First-principles data

Compound	Space group	System	Theory	Remark	Result	expt.
AlB7N8	P3m1, no. 156	(0001) biaxial strain, ε = -1%	r2SCAN	-	relative change in the (0001) interplanar spacing 0.155 %	-
Co2FeAl	Fm-3m	+1.5% uniaxial strain along [111], other dimensions held	HSE06	-	electronic DOS in a window of about ±0.2 eV centered on the Fermi energy 0.508 states/eV per atom; spin polarization P close to the Fermi level -46.39 %; largest atomic spin magnetic moment 3.186 Bohr magnetons; energy relative to the unstrained structure 2.010 meV atom⁻¹; axial stress under uniaxial loading (tensile positive) 4.077 GPa	CoFe0.5Al0.5 (Pm-3m): ordered moment 2.68 μB (film, 10 nm, for Fe, 300 K, XMCD sum rules)
GaCs2Cl5	I4mm, no. 107	-	r2SCAN+D3(BJ)-ATM	-	theoretical energy band gap 4.05 eV	-
LuAlO3	P-6m2, no. 187	-	r2SCAN+D3(BJ)	-	lowest ω_opt(Γ) (< 0 if imaginary) 135.9 cm-1; average ε∞ 3.134; directionally averaged long-wavelength refractive index 1.770; Δn (ne − no) 0.196	LuAlO3 (Pnma): refractive index 1.94 (single crystal, at 365 nm, Ce-activated)
AlIn3P2Sb2	P3m1, no. 156	-	MACE-MPA-0 (machine-learned potential)	-	lowest ω_opt(Γ) (< 0 if imaginary) 27.63 cm-1	-
HgPbS2	C2/m, no. 12	-	LDA	doubtful: it includes the strain energy of another functional's geometry	enthalpy of formation -0.38 eV atom⁻¹	-
SrS2O6 (strontium dithionate)	R3, no. 146	-	r2SCAN+D3(BJ)	-	cell volume per atom 18.6 Å³/atom	-
AlGaBP3	P3m1, no. 156	-	LDA	-	elastic tensor component C13 56.88 GPa; elastic tensor component C33 253.2 GPa; elastic tensor component C44 52.38 GPa; Poisson's ratio from the Hill-averaged bulk and shear moduli 0.256; Vickers hardness HV from an empirical formula 9.177 GPa; polycrystalline longitudinal sound velocity 7.566 km/s	-
Sc2PtGa3	P3m1	-	PBEsol	-	enthalpy of formation -0.84 eV atom⁻¹	-
TaSrP2O8	C2/m, no. 12	(001) biaxial strain, ε = -2%	HSE06	-	theoretical energy band gap 0.00 eV	-
Al4ZnSb4S	R3m, no. 160	strained +2.25% in shear between [0001] and [1-100]	HISS	-	theoretical lowest direct bandgap 1.369 eV; energy relative to the unstrained structure 1.272 meV atom⁻¹; shear component of the stress tensor 0.657 GPa	-
In2Mg6C	P4/mmm, no. 123	-	MACE-MPA-0 (machine-learned potential)	-	elastic tensor component C44 27.58 GPa; Poisson's ratio from the Hill-averaged bulk and shear moduli 0.260; polycrystalline longitudinal sound velocity 4.762 km/s; transverse elastic wave velocity in the polycrystal 2.712 km/s; θD from the mean sound velocity 329.8 K	-
ZrHfY2N2O4	C2, no. 5	-	r2SCAN	-	mh* (harmonic average over directions) 1.060 m0	-
WHf	Fd-3m, no. 227	-	LDA	-	enthalpy of formation 0.08 eV atom⁻¹	-
ClF (chlorine monofluoride)	P21/c, no. 14	-	HSE06+D3	-	theoretical energy band gap 4.39 eV	-
RbCdTlCl6	P312	-	PBEsol	-	Hill-averaged shear modulus GH 5.68 GPa; VRH Young's modulus 15.16 GPa; elastic tensor component C11 31.65 GPa; elastic tensor component C12 17.61 GPa; elastic tensor component C13 10.66 GPa	-